A 2D slab of 2H-WSSe (2 monolayers) was studied in PBE+D3(BJ), where its calculated Eg (direct) equals 1.210 eV. In experiments on WSSe (alloy, P63/mmc), the optical gap is 1.77 eV (1 layer, micro-photoluminescence peak).

Within DFT (r2SCAN), F replacing O (site 1 of 2) in HfZrSi2O8 (I-4) (on 1 of 16 sublattice sites) (remark: doubtful: it includes the strain energy of another functional's geometry) is found to have a ΔE_sub of 2.17 eV.

Within DFT (PBEsol), TiSi6C7 (R3m) is found to have a formation energy from the elements of -0.21 eV per atom.

Within DFT (PBEsol), the (001) surface plane of Ni3Cd2Sn2 (C2/m) (slab thickness = 9.8 Å) (remark: doubtful: it includes the strain energy of another functional's geometry) is found to have a surface energy σ of 1.05 J/m^2.

Within DFT (PBE), Br replacing O in GeSiN2O (Cc) (on 1 of 6 sublattice sites) is found to have a calculated largest spacing between adjacent energy levels near the Fermi level of 2.420 eV and a calculated occupied-unoccupied gap of 0.000 eV.

Within DFT (PBE), the (110) surface plane of FePt2Ni (P4/mmm) (slab thickness = 3.8 Å) is found to have an E_vac − EF of 5.15 eV.

Within hybrid DFT (HSE06), GaAlN2 (R3m) is found to have a calculated energy band gap of 4.01 eV.

HfTiN2 (P-6m2) was studied in RPBE, where its density of states within about 0.2 eV of the Fermi energy equals 0.269 states/eV per atom and its Fermi-surface average of vF equals 4.179 10⁵ m/s.

Within DFT (r2SCAN), RuPdGeSi (P21) is found to have a calculated energy band gap of 0.00 eV.

Within DFT (PBEsol), a (001)-oriented film of CuAl4 (around 12 Å thick, {311} surface in the parent cubic setting, substitutional Sn on the outermost Al sites) (remark: doubtful) is found to have a density of states within about 0.2 eV of the Fermi energy of 0.303 states/eV per atom.

Within PET-OMat-S (machine-learned potential), a neutral interstitial Li atom in In2GaAlO6 (R3) (40-atom cell, chemical potentials of the pure elements) is found to have a defect formation energy of 0.10 eV.

A 2D slab of 3R-molybdenum diselenide (R3m) (3 monolayers) was studied in DFT (LDA), where its calculated Eg (direct) equals 1.392 eV. Experiment gives bulk MoSe2 (P63/mmc) a smallest direct gap of 1.57 eV (300 K, A exciton transition energy, exciton binding not added).

S replacing N in Ti4C3N (R-3m) (on 1 of 4 sublattice sites) was studied in DFT (PBEsol), where its ΔE_sub equals 2.16 eV.

Within hybrid DFT (HSE06), the (110) surface plane of LiAlH4 (LAH) (P-43m) (slab thickness = 8.5 Å) is found to have a calculated Eg (direct) of 5.346 eV.

A neutral Co vacancy (site 2 of 2) in Co3NiSi8 (Pmmm) (24-atom cell) was studied in DFT (PBE), where its density of states within about 0.4 eV of the Fermi energy equals 0.264 states/eV per atom.

Within DFT (PBEsol), the (11-20) surface of CoNiAl (P3m1) (5.2 Å film) is found to have a surface energy σ of 2.01 J/m^2.